First-principles data

At the HSE06 level, the (110) surface of BaNb2O6 [C2/m] (10.8 Å film) shows a calculated smallest direct gap of 5.402 eV. In the lab, bulk BaNb2O6 (C2221) shows a band gap of 3.84 eV (powder, diffuse reflectance).
According to HSE12s, gallium monophosphide(100) surface [#136] (film thickness 13.3 Å) has a calculated smallest direct gap of 2.247 eV. When bulk GaP (F-43m) is measured, the smallest direct gap is 2.88 eV (0 K, optical absorption).
At the r²SCAN+D3(BJ) level, a sheet of Sc2CF2 [P-3m1] (2 layers) shows a calculated smallest direct gap of 1.714 eV.
According to HSE12, Sr$_2$SeBr$_2$ [#166] has a calculated smallest direct gap of 4.997 eV.